Simulation summary

Crystal, Space group, System, observed, Theory, Remark, Magnetic moment [Bohr magnetons per atom]
TaRhNiZn, I-4m2, keeping the TaRhPtZn lattice, -, BLYP, -, 0.00
LaCoSnN, P4/nmm, -, -, N12, -, 0.00
Bi2RuAlO6, R-3, (0001)-plane biaxial strain: +1%, -, revTPSS, -, 0.10
U4Ir4TlIn, P4/m, +2.25% biaxial strain in the (001) plane, -, LDA, -, 0.20
MoPO5, C2/c, under an applied pressure of 6 GPa, -, r²SCAN, -, 0.14
In2VF6, C2/m, spins ferromagnetic, -, LDA+U, -, 0.11
CoPd4, I4/mmm, ↑↑↓, -, LDA, -, 0.22
Fe3Cu2Co2, C2/m, -, -, MS1, -, 1.63
Ni2GeO4, Fd-3m, +1.5% uniaxial strain along [110], -, HSE06, -, 0.57
Cr2Ni2AgAu3, Fmmm, on the lattice of Cr2Pd2AgAu3, -, PBEsol, -, 1.03
Fe7Si2O12, C2/c, -, -, rMS-RPBEl, -, 1.43
Hf4NbCrN6, Amm2, -, -, r²SCAN, doubtful: two programs disagree under PBEsol, 0.29
Fe2Pt, P-3m1, -, -, PBEsol, -, 2.01
Fe6ZnSi, P-6m2, -, -, WC, -, 1.57
Fe3Ni7, C2/m, (001)-plane biaxial strain: +4.5%, "unstrained Fe0.3Ni0.7 (alloy, Fm-3m): saturation moment per atom 1.26 μB (magnetisation)", r2SCAN+rVV10, -, 1.45
Ir3Fe3Pd, Cmcm, -, -, SCAN, -, 0.00